r²SCAN run on Sr3SnOSe4 (Cmcm) finished: volume per atom = 32 Å³ per atom
r²SCAN run on Fe2P-type hafnium dioxide, without spin polarization finished: volume per atom = 10 Å³ per atom; vs observed: HfO2 (P21/c): volume 11.53 Å³/atom (diffraction)
r2SCAN+rVV10 run on Zn2(CO3)S (Pna21) finished: volume per atom = 13 Å³ per atom
r²SCAN run on Ba3RuO5 (C2/m) finished: volume per atom = 17 Å³ per atom
r2SCAN+rVV10 run on La2ZnRhSe6 (P2_1/c, No. 14) finished: volume per atom = 23 Å³ per atom
r²SCAN run on MnFe2Ru (P4/mmm, No. 123) finished: volume per atom = 13 Å³ per atom
r2SCAN+U run on Li5Mn2CrTi2O10 (C2/m, No. 12) finished: volume per atom = 10 Å³ per atom
r2SCAN+U+rVV10 run on Mg2MnSnO6 (R3, No. 146) finished: volume per atom = 10 Å³ per atom
r²SCAN run on TaMnSi2 (Pnma, No. 62) finished: volume per atom = 13 Å³ per atom
r²SCAN run on Sr2TiSiO6 (P4/mmm) finished: volume per atom = 11 Å³ per atom
MS2 run on HfNb3S2 (P4mm) finished: volume per atom = 18 Å³ per atom
r²SCAN run on TiInC (Cmcm) finished: volume per atom = 15 Å³ per atom
r2SCAN+rVV10 run on YBiO (P2/m, No. 10) finished: volume per atom = 22 Å³ per atom
r²SCAN run on Ta15MnC16 (Im-3m, No. 229) finished: volume per atom = 11 Å³ per atom
r2SCAN+U run on Fe2O2(TeO3) (P2_1/c, No. 14) finished: volume per atom = 13 Å³ per atom
r²SCAN run on AlHfBO5 (C2/m, No. 12) finished: volume per atom = 10 Å³ per atom
r2SCAN+rVV10 run on CuAgBi (P3, No. 143) finished: volume per atom = 21 Å³ per atom
r²SCAN run on AuInHfO5 (P212121) finished: volume per atom = 13 Å³ per atom
r2SCAN+rVV10 run on PbTiO3 (R-3) finished: volume per atom = 17 Å³ per atom; vs observed: PbTiO3 (P4mm): volume 12.68 Å³/atom (298 K, diffraction)
r2SCAN+rVV10 run on PtSnO4(CO2) (P2_1, No. 4) finished: volume per atom = 12 Å³ per atom
r2SCAN+rVV10 run on In2Te5(I) (Cc) finished: volume per atom = 35 Å³ per atom; vs observed: In2Te5 (C2/c): volume 35.19 Å³/atom (diffraction)
r2SCAN+rVV10 run on Y3RuSb6 (P2_1, No. 4) finished: volume per atom = 27 Å³ per atom
r²SCAN run on SrYSnSb3 (P-3m1, No. 164) finished: volume per atom = 32 Å³ per atom
r2SCAN+rVV10 run on HfNiAs2 (R-3m, No. 166) finished: volume per atom = 17 Å³ per atom